Computed values

crystal	symmetry	case	method	remark	work function [eV]	experiment
Cu	Fm-3m	(111) surface, 10.5 Å film	rSCAN	-	4.97	work function 4.85 eV ((111) face)
SnSi4CGe4	Imm2	(100) surface, 3.8 Å film	r²SCAN+D3(BJ)	doubtful	4.51	-
NbO2	P63/mmc	sheet, 4 layers	PBE+D3(BJ)	-	7.08	-
In	I4/mmm	(110) surface, 13.5 Å film	PBEsol+D3(BJ)+SOC	-	3.98	In (I4/mmm): work function 4.09 eV (polycrystal, photoelectric effect)
MoW(010) surface	#74	8.9 Å slab	r2SCAN	-	4.75	-
TiSi (titanium monosilicide)	#65	(010) facet, 6.2 Å slab	r²SCAN+rVV10	-	3.64	-
SnZrSe<sub>4</sub>	-	sheet	PBE	-	5.76	-
fcc strontium(001) surface	-	15.0 Å slab	PBE	-	2.48	Sr (Fm-3m): work function 2.59 eV (experimental value quoted from Michaelson's 1977 compilation)
HfSSe	-	neutral Va<sub>Se</sub> defect in a sheet, 36-atom simulation cell	SCAN	-	4.83	-
SnSi<sub>2</sub>C<sub>3</sub>	#44	sheet, 1 ML	rev-vdW-DF2	doubtful	5.18	-
NiMo(101) surface	#129	10.9 Å slab	r2SCAN	-	4.84	-
TiS<sub>2</sub> (titanium disulphide)	#164	sheet, 2-layer	PBE+D3(BJ)	-	5.80	-
LaSb (lanthanum monoantimonide)	-	(001) film, ~13 Å thick, outermost La replaced by Sc	HSE06	-	4.69	-
CoRuGeSi(001) surface	#4	9.4 Å slab	LDA	doubtful	4.74	-
AgCuAl2	Imm2	(100) surface, 4.4 Å film	PBE	-	4.40	-
Pt2GeSi	P21/m	(010) surface, 5.5 Å film	RPBE	-	4.49	-
MoC (molybdenum monocarbide)	-	(11-20) film, ca. 7 Å thick	r2SCAN	-	4.21	-
NaZnSb	-	(100) film, about 11 Å thick	PBEsol	-	3.55	-
α-ditantalum carbide(10-10) surface	-	5.4 Å slab	rev-vdW-DF2	-	3.94	-
Zr<sub>2</sub>N(001) surface	#136	4.9 Å slab	PBEsol	-	3.43	-
VAsBr	#156	sheet, 1 ML	LDA	doubtful	4.50	-
NbTiO<sub>4</sub>(100) surface	#65	13.4 Å slab	r2SCAN	-	4.78	-
Au3Li	Pm-3m	(111) surface, 9.2 Å film	PBE	-	4.27	-
Al<sub>2</sub>GaN<sub>3</sub>(11-20) surface	#164	4.4 Å slab	r2SCAN	-	4.55	-
γ′-GaNi<sub>3</sub>(111) surface	-	6.1 Å slab	PBE	-	4.88	-
FeMnCl<sub>4</sub>	#12	sheet, 1 ML	rVV10	-	5.82	-
Sr2CuO3	Immm	(100) surface, 5.3 Å film	BLYP	-	2.07	-
CdGeSe<sub>3</sub>	#160	sheet, 3-layer	rVV10	doubtful	6.36	-
MoTiN(100) surface	#119	6.4 Å slab	LDA	-	4.20	-
PtNiAl2	Pmn21	(100) surface, 4.1 Å film	PBEsol	-	4.77	-
CoIrGe<sub>2</sub>(001) surface	#4	14.4 Å slab	PBE	-	4.60	-
NiCo<sub>2</sub>Si<sub>6</sub>(100) surface	#71	3.8 Å slab	PBE	-	4.70	-